First-principles data

## CaLaAuZn in #216, (110) surface, 5.2 Å thick film
HSE results
density of states within about 0.2 eV of the Fermi level: 0.640 states/eV per atom

## SrPd5Bi2 in Immm, (001) surface, 5.7 Å film
r²SCAN results
mean distance to the nearest neighbour: 2.761 Å
distance between the film's outermost nuclei: 5.358 Å
shortest distance between two atoms: 2.679 Å

## CoPt4Ni4 in I4/mmm, Ag substituting for Ni, 1 in 12
r²SCAN results
lattice constant a: 8.016 Å
lattice constant c: 3.715 Å
mean distance from the doped site to its 12 nearest neighbours: 2.704 Å
change in volume per atom: 1.923 %

## LaO2 in #38, (010) surface, 7.4 Å thick film
r²SCAN results
mean distance to the nearest neighbour: 1.992 Å
distance between the film's outermost nuclei: 5.796 Å
shortest distance between two atoms: 1.466 Å

## In7GaSe8 in #160, atomically thin sheet, thickness 1 layer
rVV10 results
calculated band gap: 1.30 eV

## TaMo2CrN2 in #99, neutral V_N (next to 4 Cr, 1 Mo and 1 Ta), 24-atom supercell, referenced to the pure elements
PET-OMat-S (machine-learned potential) results
formation energy: 1.85 eV

## MoO3-II in P21/m
HSE results
calculated widest gap near the Fermi level: 3.281 eV
calculated gap between filled and empty levels: 3.281 eV
measured: MoO3 (Pnma): band gap 2.8 eV (powder, diffuse reflectance)

## Co2CuAl2 in #166, neutral V_Al, 35-atom supercell, referenced to the pure elements
r²SCAN results
formation energy: 1.13 eV